{"formula": "DyS", "sg": "Fm-3m", "xc": "DFT-r2SCAN", "bulk elastic modulus [GPa]": 106}
{"formula": "alpha-PbO2-type TiO2", "xc": "DFT-r2SCAN", "bulk elastic modulus [GPa]": 229, "expt.": "bulk modulus 258 GPa (powder)"}
{"formula": "calcium copper antimonide CaCuSb", "sg": "P6_3/mmc, no. 194", "xc": "DFT-r2SCAN", "bulk elastic modulus [GPa]": 58}
{"formula": "sodium copper niobium sulfide Na2CuNbS4", "sg": "P-42m, no. 111", "xc": "DFT-r2SCAN", "bulk elastic modulus [GPa]": 14}
{"formula": "Ba6HgSn3Ta2O18", "sg": "I4/m, no. 87", "xc": "DFT-r2SCAN", "bulk elastic modulus [GPa]": 142}
{"formula": "cobalt nickel beryllium silicide CoNiBeSi", "sg": "P4/nmm, no. 129", "xc": "DFT-r2SCAN", "bulk elastic modulus [GPa]": 222}
{"formula": "intermetallic YCu4Al8", "sg": "I4/mmm, no. 139", "xc": "DFT-r2SCAN", "bulk elastic modulus [GPa]": 114}
{"formula": "Ho3BiO3", "sg": "C2/m", "xc": "DFT-r2SCAN", "bulk elastic modulus [GPa]": 109}